Simulation summary

Sr2TiNbO6 (strontium titanium niobium oxide) [P4/mmm, tetragonal], +0.8% uniaxial strain along [110] by PET-MAD-S 1.6 (machine-learned potential) -> strain energy Es 0.610 meV atom⁻¹, longitudinal stress in uniaxial tension (+) or compression (−) 1.928 GPa
ScY2Al3N6 (scandium yttrium aluminum nitride) [P3m1, trigonal] by MACE-MPA-0 (machine-learned potential) -> lowest optical phonon frequency at Γ (imaginary shown as negative) -33.92 1/cm
La-Ni-Ga-Al compound La2Ni2Ga3Al [Amm2, orthorhombic], -3% biaxial strain in the (010) plane by MACE-MPA-0 (machine-learned potential) -> cell volume per atom 19.4 Å3/atom
CdZnGa4O8 (cadmium zinc gallium oxide) [F-43m, cubic] by PBEsol -> cell volume per atom 11.0 Å3/atom
bismuth dioxide [P42/mnm, tetragonal], started as Imma by MACE-MPA-0 (machine-learned potential) -> E − E_fluorite -81.72 meV atom⁻¹
InGa2AlS6 [Cm] by PBEsol -> mass density 3.902 g/cm^3, average distance from each atom to its closest neighbor 2.312 Å, lattice parameter along the a axis 15.81 Å, lattice constant b 3.686 Å, cell parameter along the c axis 7.070 Å, conventional-cell β 102.0 degrees
CO2 [P3221] by r2SCAN -> cell volume per atom 7.2 Å3/atom; vs expt.: CO2 (Pa-3): volume = 14.82 Å³/atom (150 K, diffraction)
GeSnS2Se2, two-dimensional crystal, -2.4% uniaxial strain along a shortest lattice vector by r2SCAN -> calculated lowest direct bandgap 0.879 eV
CdCu3SnSiO8 [R3m] by r2SCAN+D3(BJ)-ATM -> cell volume per atom 11.1 Å3/atom
ZnGaS2Cl [P2/m], at 3 GPa by PBE -> first-shell Cl bond distance (max.) 2.625 Å, volume change -6.705 %
zinc-blende ZnS [F-43m], -0.75% biaxial strain in the (110) plane by PBEsol -> mass density 4.245 g/cm^3, average distance from each atom to its closest neighbor 2.311 Å, min. S–1NN distance 2.311 Å, first-shell S bond distance (max.) 2.316 Å, out-of-plane strain ε⊥ for the (110) orientation 0.580 %; vs expt.: unstrained ZnS (α, cubic, F-43m): density = 4.09 g/cm³ (293 K)
Ag-Al compound AgAl [P-6m2, hexagonal], +2% biaxial strain in the (0001) plane, other dimensions held by TPSS -> density of states within about 0.2 eV of the Fermi energy 0.258 states/eV per atom, average band velocity magnitude at EF 10.01 10⁵ m/s, strain energy Es 9.049 meV atom⁻¹, mean biaxial stress (tension positive) 4.058 GPa
Nb4AsP3 [C2], +4.5% shear strain between [001] and [010] by r2SCAN (remark: doubtful) -> density of states within about 0.2 eV of the Fermi energy 0.092 states/eV per atom
AgVTe2 (silver vanadium telluride) [R-3m, rhombohedral] by LDA (VWN) (remark: not the ground state) -> total magnetic moment per atom 0.52 μB/atom
Ru-Co-Ni compound Ru3Co3Ni [R3m, rhombohedral], +3% uniaxial strain along [0001], other dimensions held by PBEsol -> average distance from each atom to its closest neighbor 2.532 Å, min. Co–1NN distance 2.471 Å, first-shell Co bond distance (max.) 2.633 Å
Gd6Cu16Ge7 [Fm-3m] by PBE+U -> E_f -0.34 eV atom⁻¹
B1 magnesium oxide, +1.2% biaxial strain in the (111) plane by PBE -> calculated band gap 4.23 eV; vs expt.: unstrained MgO (Fm-3m): band gap = 7.7 eV (approximate)
zirconium pentatelluride [Cmcm, orthorhombic] by PBE+D3(BJ) -> mass density 6.265 g/cm^3, average distance from each atom to its closest neighbor 2.893 Å, lattice parameter along the a axis 3.970 Å, lattice constant b 14.32 Å, cell parameter along the c axis 13.60 Å, mean distance between the zirconium site and the 8 closest atoms 2.959 Å; vs expt.: density = 6.079 g/cm³ (298 K, pycnometry), a = 3.987, b = 14.53, c = 13.724 Å (on the paper's own axes)
NaLiFe2Sb2 (sodium lithium iron antimonide) [P4mm, tetragonal] by MACE-MPA-0 (machine-learned potential) -> lowest optical phonon frequency at Γ (imaginary shown as negative) 27.73 1/cm
Au4NI [I-4m2] by WC -> density of states within about 0.2 eV of the Fermi energy 0.150 states/eV per atom
Co5Ag6Au [P3m1] by PET-OMat-S (machine-learned potential) -> E_f 0.25 eV atom⁻¹
rock-salt rubidium fluoride by PBE+SOC (remark: without LO-TO splitting) -> highest phonon wavenumber at q = 0 (without LO–TO splitting) 142 1/cm; vs expt.: highest zone-centre phonon = 156 cm⁻¹ (far-infrared reflection)
Tl4MnFe3O8 (thallium manganese iron oxide) [C2/m, monoclinic] by PBE+U -> E_f -1.34 eV atom⁻¹
wurtzite GaP [P63mc] by GW (G₀W₀@LDA) -> calculated band gap 1.97 eV; vs expt.: GaP (wurtzite, P63mc): band gap = 2.13 eV (nanostructure, 4 K)